HfPdAgAl (space group F-43m) by LDA => C44 54.01 GPa, Voigt-Reuss-Hill Poisson ratio ν_VRH 0.422
ordered Hg0.8Cd0.2S (space group R3m) by r²SCAN => lowest zone-center optical phonon frequency (negative if imaginary) 18.35 cm^-1, lattice thermal conductivity κ_⊥ (normal to c) at 300 K 0.971 W/(m K)
Cs2CdZnF6 (space group Fm-3m) by GGA-PBEsol => formation energy per atom -2.5 eV per atom
NbPdSi (space group P63/mmc) by r²SCAN => ρ 8.283 g/cm³, mean nearest-neighbour (NN) spacing 2.592 angstrom, a 4.261 angstrom, cell parameter along the c axis 5.799 angstrom, average of the 11 shortest interatomic distances from the Si site 2.756 angstrom
GePbS4 (space group I-4) by GGA-PBEsol => C33 31.37 GPa, C44 15.41 GPa, Voigt-Reuss-Hill Poisson ratio ν_VRH 0.256, longitudinal sound velocity v_l (polycrystalline) 2.358 km s⁻¹, shear sound speed (polycrystalline) 1.351 km s⁻¹, θ_D from elastic constants 150.7 K
ZnHg2TeSSe (space group P21) by GGA-PBEsol => ρ 7.242 g/cm³, mean nearest-neighbour (NN) spacing 2.470 angstrom, a 7.294 angstrom, b 6.938 angstrom, cell parameter along the c axis 7.338 angstrom, lattice angle β of the conventional cell 119.4 deg
CoMo3 (space group Immm) by HSE => net magnetization 0.6 μB per atom
ZrPt2Cu (space group I4/mmm) by HISS => mean density of states in a window of roughly ±0.2 eV centred on E_F 0.323 states/eV per atom, average Fermi velocity 6.803 10⁵ m/s
TlScF6 (space group R-3), +2.4% uniaxial strain along [0001] by GGA-PBEsol => theoretical E_gap 4.1 eV
SrMoO4 (space group R-3m) by PBEsol+U => atomic volume 12 Å³/atom; vs experiment: SrMoO4 (I41/a): volume 14.59 Å³/atom (diffraction)
GaAlTeS (space group P3m1) by HSE06+D3(BJ) => theoretical E_gap 1.4 eV
Sr3VPO8 (space group R3m), at 5 GPa by vdW-DF-cx => atomic volume 13 Å³/atom
SrNiBr6 (space group R-3m) by PET-MAD-S 1.6 (machine-learned potential) (remark: without LO-TO splitting) => highest phonon wavenumber at q = 0 (without LO–TO splitting) 274 cm^-1
wurtzite AlSb by r²SCAN => atomic volume 29 Å³/atom; vs experiment: AlSb (F-43m): volume 28.86 Å³/atom (diffraction)
MgSn (space group P-6m2) by PBEsol+SOC (remark: doubtful) => average Fermi velocity 11.68 10⁵ m/s
Sc2InAlN4 (space group R-3m) by PET-OMat-S+D3(BJ) (machine-learned potential) => C44 103.8 GPa, Voigt-Reuss-Hill Poisson ratio ν_VRH 0.251, longitudinal sound velocity v_l (polycrystalline) 8.123 km s⁻¹, shear sound speed (polycrystalline) 4.681 km s⁻¹, θ_D from elastic constants 699.1 K
NaLi3ZrSe4 (space group P-43m) by GGA-PBEsol => atomic volume 27 Å³/atom
CaCo2O6 (space group P-31m) by LDA (remark: doubtful: it includes the strain energy of another functional's geometry) => formation energy per atom -1.7 eV per atom
La2ScSnN (space group P4/mmm) by PET-OMAD-S (machine-learned potential) (remark: without LO-TO splitting) => highest phonon wavenumber at q = 0 (without LO–TO splitting) 358 cm^-1
TiPt4 (space group I4/m) by HSE => C33 327.4 GPa, C44 104.5 GPa, largest normal-mode wavenumber at the simulation cell's Brillouin-zone center 179.4 cm^-1, Voigt-Reuss-Hill Poisson ratio ν_VRH 0.357, longitudinal sound velocity v_l (polycrystalline) 4.468 km s⁻¹, shear sound speed (polycrystalline) 2.109 km s⁻¹
Cd4Al3GaAs4O4 (space group P1) by r²SCAN => ρ 5.295 g/cm³, mean nearest-neighbour (NN) spacing 2.079 angstrom, a 6.359 angstrom, b 6.594 angstrom, cell parameter along the c axis 7.209 angstrom, average of the 3 shortest interatomic distances from the Cd site 2.298 angstrom
GaAl2N3 (space group Imm2), at 5 GPa by PBEsol+D3(BJ) => average ε_∞ 4.914, n_avg (long-wavelength limit, mean over directions) 2.217; vs experiment: GaAl2N3 (alloy, P63mc): refractive index 2.174 (film, in the basal plane, prism coupling at 632.8 nm)
Ba4Ge2SeS7 (space group P1) by GGA-PBEsol => atomic volume 27 Å³/atom
MgHg4SeTe4 (space group Imm2), at 2 GPa by r²SCAN+rVV10 => atomic volume 32 Å³/atom